With HSE06, we obtain for a (110)-oriented surface of cubic TaNbWRu (F$\bar{4}$3m) (4.5 Å thick film) a calculated bandgap of 0.0 eV.

With PET-OMat-S (machine-learned potential), we obtain for a neutral Ni monovacancy (V$_{Ni}$) (next to 10 Fe and 2 Ni) in orthorhombic Fe$_{5}$Ni$_{3}$ (Cmmm) (32-atom supercell, Ni-rich conditions) a defect formation enthalpy ΔH$_{f}$ of 1.9 eV.

With r²SCAN, we obtain for a Cu atom occupying a Rh lattice site (Cu$_{Rh}$) in tetragonal BaRhB (P4/nmm) (1 of 8 replaced) a lattice parameter a of 3.855 angstrom, a c-axis lattice parameter of 9.900 angstrom, a ⟨d$_{NN}$⟩ (dopant site, 4-fold coordination) of 2.179 angstrom and a relative change in volume per atom of -2.261 %.

With LDA, we obtain for tetragonal Ti$_{2}$WRh (P4/mmm) a DOS within ~0.2 eV of E$_{F}$ of 0.701 states/eV per atom and an average Fermi velocity of 3.742 10⁵ m/s.

With r2SCAN+SOC, we obtain for the (11-20) surface of Y4CuZn2Ga (R-3m) (12.4 Å film) a DOS within ~0.2 eV of E$_{F}$ of 0.777 states/eV per atom.

Calculations on a neutral Ga monovacancy (V$_{Ga}$) (site 2 of 2) in tetragonal Ga$_{3}$AlN$_{4}$ (I$\bar{4}$2m) (32-atom supercell) with HSE06 yield a calculated largest energy gap near the Fermi level of 1.776 eV and a calculated HOMO-LUMO energy gap ΔE$_{HL}$ of 0.000 eV. Measurements on Ga3AlN4 (alloy, P63mc) find a band gap of 3.95 eV (film, 106 nm, 300 K, spectroscopic ellipsometry).

Calculations on a (111)-oriented surface of cubic Sc$_{6}$In$_{2}$N (Fm$\bar{3}$m) (10.3 Å thick film) with HISS yield an E$_{vac}$ − E$_{F}$ of 4.0 eV.

Calculations on tetragonal LaSc$_{2}$Zn (P4/mmm) with HSE06 yield a DOS within ~0.4 eV of E$_{F}$ of 0.862 states/eV per atom.